Compound  Symmetry  Case  measured  Functional  Atomic volume [Å³ per atom]
CsHg  Pm3̄m, #221  -  -  DFT-PBEsol  42.9
Cu₆InSn  P6̄m2, #187  +1.5% isotropic strain within the (0001) plane  -  PET-OMat-S (machine-learned potential)  14.6
A15 Cr3Pt  Pm-3n  -  volume = 13.08 Å³/atom (diffraction)  DFT-PBEsol  12.3
FeCo₆Ge  P6̄m2, #187  -  -  DFT-r2SCAN  11.2
Hf3Ir2PdGaAl2  Amm2  -  -  DFT (LDA)  16.4
HfCrPt₆  P4/mmm, #123  -  -  MACE-MPA-0 (machine-learned potential)  15.8
PtCoCu2Al6  P3m1  -  -  EAM (force field)  15.8
BaPAs  P2₁/m, #11  -  -  DFT-r2SCAN  27.7